Computed values

HSE06@PBE gives a zinc-blende InP(110) slab (space group F-43m, No. 216) (4.2 Å thin film) a theoretical electronic band gap of 2.38 eV. In experiments on bulk InP (zinc-blende, F-43m), the band gap is 1.29 eV.

HSE06 gives orthorhombic MgSiN2 (space group Pna21) a theoretical electronic band gap of 5.34 eV. Measurements on it find a band gap of 5.6 eV (wurtzite-type superstructure, orthorhombic, powder, X-ray absorption and emission spectroscopy).

PBEsol predicts that a trigonal YAl2N3(10-10) slab (space group P-3m1, No. 164) (5.4 Å thin film) has a work function Φ of 4.68 eV.

r2SCAN+rVV10 predicts that a MnP-type NiSi(100) slab (10.2 Å thin film) has a work function Φ of 4.99 eV. As measured, NiSi (Pnma) has a work function of 4.84 eV.

SevenNet-0 (machine-learned potential) predicts that an orthorhombic FeNiB2(010) slab (space group Pmn2_1, No. 31) (5.1 Å thin film) has a surface formation energy of 1.65 J m-2.

PBE predicts that a Ga-on-Si substitution (Ga_{Si}) in orthorhombic Si2N2O (space group Cmc2_1, No. 36) (substitution level 1/12) (remark: doubtful) has a total magnetization of the cell of 0.193 μB and a largest single-site spin moment (m_max) of 0.032 μB.

HSE06@PBE gives GaAlAsSb (space group P3m1) a theoretical electronic band gap of 0.71 eV.

PBEsol gives a hexagonal PdNiSi(10-10) slab (space group P-62m, No. 189) (10.6 Å thin film) a surface formation energy of 2.05 J m-2.

LDA predicts that a free-standing 2D crystal of monoclinic PtPdS4 (space group P2/m, No. 10) (1 ML) has a VBM depth below vacuum of 6.24 eV.

r2SCAN+D3(BJ) gives neutral antisite Se on the S sublattice (Se_{S}) in orthorhombic MoSSe (space group Pnma, No. 62) (24-atom supercell, referenced to the pure elements) a formation energy of 0.49 eV.

r2SCAN gives the (100) surface of ramsdellite MnO2 (space group Pnma) (18.1 Å film) (remark: not the ground state) a largest single-site spin moment (m_max) of 2.480 μB.

PBEsol gives a NaCl-type YSb(110) slab (10.8 Å thin film) a mean nearest-neighbour (NN) spacing of 3.013 Å, a film thickness (nucleus to nucleus) of 9.037 Å and a smallest interatomic separation of 2.939 Å.